DFT results

HfZr₂Rh₆Ga₃ in Immm by r2SCAN => theoretical band gap 0.0 eV
Hg₃ZnSeTe₃ in Pmm2, +2.4% biaxial strain in the (001) plane, other dimensions held by rev-vdW-DF2 => theoretical band gap 0.0 eV
ScGa₂AlN₄ in Cmmm by HSE06 => theoretical band gap 1.7 eV
Mg₆ZnSn in Amm2 by BLYP => theoretical band gap 0.0 eV
InGa₂ in I4/mmm by HSE06 => theoretical band gap 0.0 eV
SrCoO₆Br in P312 by DD-RSH-CAM => theoretical band gap 5.5 eV
Mg2PbGePAs3 in P1 by HISS => theoretical band gap 1.5 eV
Cd₂Si₂PAs₃ in C2 by LDA => theoretical band gap 1.0 eV
Cs2NaInBr4 in P2/m by r²SCAN+SOC => theoretical band gap 3.1 eV
TaTiW in Imma, on the lattice of ZrTiW by HSE06 => theoretical band gap 0.0 eV
Ba₂Tl₂O₅ in Ima2, +2.4% biaxial strain in the (001) plane, other dimensions held by B1WC => theoretical band gap 0.0 eV
YClBr₂ in C2/m, +2.25% biaxial strain in the (001) plane, other dimensions held by HSE06+D3 => theoretical band gap 5.4 eV
sodium monoxide (Na₂O) in P4₂/mnm by LDA => theoretical band gap 1.2 eV
h-magnesium monoxide in P6₃/mmc, at 8 GPa by r²SCAN0 => theoretical band gap 6.5 eV; vs observed: MgO (phase not stated) at ambient pressure: band gap = 7.8 eV (bulk value, approximate)
molybdic anhydride (MoO₃) in P6₃, +2.4% biaxial strain in the (10-10) plane, other dimensions held by B1WC => theoretical band gap 3.6 eV; vs observed: unstrained MoO3 (Pnma): band gap = 2.9 eV (direct)
GeTe in Cmc21, on the lattice of SiTe by HSE06+D3(BJ) (remark: doubtful) => theoretical band gap 0.3 eV; vs observed: unstrained GeTe (distorted rock salt, R3m): band gap = 0.6 eV